{"compound": "baddeleyite-type HfO2", "system": "uniaxial [010] strain of -1.5%", "experiment": "unstrained HfO2 (P21/c): volume 11.53 Å³/atom (diffraction)", "method": "GGA-PBE", "mean atomic volume [Å3/atom]": 12}
{"compound": "anatase O2Ti", "system": "biaxial ε_∥ = +1%, (001) plane", "experiment": "unstrained O2Ti (I41/amd): volume 11.17 Å³/atom (diffraction)", "method": "GFN1-xTB (tight binding)", "mean atomic volume [Å3/atom]": 10}